Calculated properties

crystal; space group; case; observed; theory; calculated Eg^dir [eV]
ordered Mg0.5Zn0.5O; P-4m2; -1% biaxial strain parallel to (001); Mg0.5Zn0.5O (alloy, P63mc): band gap 4.5 eV (film); GW (G0W0 from PBE); 3.599